| formula | space group | lab value | theory | volume [Å³ per atom] |
|---|---|---|---|---|
| silica | No. 33 | SiO2 (P3221): volume = 13.03 Å³/atom (diffraction) | r2SCAN | 14.7 |